DFT results

* Rb2NaInBr4 (P2/m): RS-DDH calculated energy gap 4.7 eV
* In3Se2S2 (C2/m), -4.5% biaxial strain in the (001) plane: PBEsol min. optical phonon freq. at Γ (imag. as negative) 58.39 1/cm
* KB3S5 (P1): r2SCAN+D3(BJ) (remark: doubtful) directional harmonic mean hole mass ⟨1/m_h*⟩⁻¹ 4.396 m₀
* V4TiC4 (I4/m): PET-OMAD-S (machine-learned potential) (remark: without LO-TO splitting) ω_max(Γ) 738 1/cm
* CsKS (P4/nmm): PET-OMAD-S (machine-learned potential) volume per atom 35 A^3/atom
* beta-bismuth tetratitanate, -1% biaxial strain in the (001) plane: PET-OMat-S (machine-learned potential) strain-induced change in total energy 1.958 meV/atom, mean biaxial stress (tension positive) -2.512 GPa
* TaGeSe2 (P-6m2): HSE06 D(E) averaged from about 0.2 eV below to about 0.2 eV above E_F 0.387 states/eV per atom, average band velocity magnitude at E_F 4.888 10⁵ m/s, Hill shear modulus 32.88 GPa, E_Hill 85.35 GPa, c11 141.5 GPa, c12 32.84 GPa
* YZnGa (P63mc), at 4 GPa: HSE12 (remark: without LO-TO splitting) ω_max(Γ) 231 1/cm
* β-gallium selenide (P63/mmc), -0.75% uniaxial strain along [1-100]: PET-OMat-S+D3(BJ) (machine-learned potential) strain-induced change in total energy 0.344 meV/atom, uniaxial stress (tension positive) -0.610 GPa
* CaRuNiGa2 (I-4m2): MS-PBEl volume per atom 18 A^3/atom
* Sc3InN4 (Cmmm), +4.5% biaxial strain in the (001) plane, other dimensions held: r2SCAN mean nearest-neighbor separation 2.314 angstrom, shortest center-to-vertex distance in the N coordination polyhedron 2.291 angstrom, distance from N to its farthest first-shell neighbor 2.451 angstrom
* VWCN (P3m1): vdW-DF-cx D(E) averaged from about 0.2 eV below to about 0.2 eV above E_F 0.221 states/eV per atom, average band velocity magnitude at E_F 2.701 10⁵ m/s
* InBi (P4/nmm), +0.8% biaxial strain in the (001) plane: rev-vdW-DF2 volume per atom 32 A^3/atom [lab value: unstrained InBi (P4/nmm): volume 29.88 Å³/atom (diffraction)]
* aluminum vanadate (F-43m): PET-OMat-S+D3(BJ) (machine-learned potential) volume per atom 22 A^3/atom
* BiSbSTeSe (Cm), +2% biaxial strain in the (100) plane, other dimensions held: r2SCAN+D3(BJ) min. optical phonon freq. at Γ (imag. as negative) -46.07 1/cm
* ScGaAlN3 (I4mm), +4.5% biaxial strain in the (110) plane: PBEsol strain-induced change in total energy 41.47 meV/atom, mean biaxial stress (tension positive) 13.34 GPa